Computed values

hexagonal diamond elemental silicon, +0.8% uniaxial strain along [0001]
functional: PET-OMAD-S (machine-learned potential)
softest optical mode frequency at q = 0 (negative if unstable): 89.77 cm^-1

HfTiO4 (space group P-421m), +1% uniaxial strain along [100]
functional: rev-vdW-DF2
remark: doubtful
me*: 3.76 m₀

Ga2NP (space group P3m1)
functional: PET-OMAD-S (machine-learned potential)
softest optical mode frequency at q = 0 (negative if unstable): 90.24 cm^-1

HfSSe (space group No. 156), +1.2% shear strain between [11-20] and [1-100]
functional: PBE+D3(BJ)
remark: doubtful: the gap is so narrow that the bands may be crossed or inverted
calculated direct gap Eg,dir: 0.875 eV

SrSnS3 (space group No. 62), +3% uniaxial strain along [100]
functional: HSEsol
remark: doubtful: the step to a band edge, which was taken from another method's bands, may not hold here
calculated direct gap Eg,dir: 1.875 eV

Y2O3 (yttrium sesquioxide) (space group No. 11)
functional: DFT-PBE
calculated energy gap: 2.9 eV
experimental value: Y2O3 (Ia-3): band gap 5.6 eV (approximate)

Au3In2 (space group P-3m1), -2.4% biaxial strain in the (0001) plane
functional: PET-MAD-S 1.6 (machine-learned potential)
strain energy Es: 8.963 meV/atom
average in-plane stress (σxx + σyy)/2 (tensile > 0): -2.704 GPa

In5PAs4 (space group R3m)
functional: DFT-r2SCAN
remark: doubtful: the gap is so narrow that the bands may be inverted
me*: 0.02 m₀

cubic barium metatitanate, +2% biaxial strain in the (001) plane, other dimensions held
functional: DFT-PBE
remark: without LO-TO splitting
highest phonon wavenumber at q = 0 (without LO–TO splitting): 438 cm^-1
experimental value: unstrained BaTiO3 (P4mm): highest zone-centre phonon 519 cm⁻¹ (polycrystal, Raman)

ScRh6C2Se2 (space group No. 6), +1% biaxial strain in the (010) plane
functional: DFT-PBEsol
unit-cell edge length a: 7.202 Å
b: 3.156 Å
lattice parameter c: 7.249 Å
density: 9.059 g/cm³
mean distance to the closest neighbouring atom: 2.129 Å
shortest center-to-vertex distance in the Sc coordination polyhedron: 2.442 Å

GaB5N3P3 (space group P3m1)
functional: rev-vdW-DF2
density: 3.215 g/cm³
mean distance to the closest neighbouring atom: 1.781 Å
unit-cell edge length a: 2.982 Å
lattice parameter c: 17.34 Å
mean distance between the gallium site and the 3 closest atoms: 1.964 Å

Pd3Ni3GeSi2 (space group No. 174)
functional: DFT-r2SCAN
remark: doubtful: it includes the strain energy of another functional's geometry
ΔHf: -0.6 eV per atom

HfWO4 (space group No. 65), -0.5% biaxial strain in the (001) plane
functional: DFT-PBE
electronic density of states near the Fermi level (within about 0.2 eV): 0.766 states/eV per atom
strain energy Es: 0.605 meV/atom
average in-plane stress (σxx + σyy)/2 (tensile > 0): -1.403 GPa

Al2Te3 (dialuminum tritelluride) (space group No. 146)
functional: HSE06@PBE
calculated energy gap: 1.4 eV
experimental value: Al2Te3 (phase not stated): band gap 2.5 eV

MnNi3Al2 (space group No. 123), -2.25% uniaxial strain along [100]
functional: DFT-PBEsol
lattice parameter c: 8.608 Å
density: 6.736 g/cm³
mean distance to the closest neighbouring atom: 2.473 Å
shortest center-to-vertex distance in the Al coordination polyhedron: 2.468 Å
distance from Al to its farthest first-shell neighbor: 2.485 Å
average lateral strain: 0.929 %

ZrSiC2 (space group No. 186), +1.5% biaxial strain in the (0001) plane, other dimensions held
functional: DFT (LDA)
hole eff. mass (directional harmonic avg.): 0.845 m₀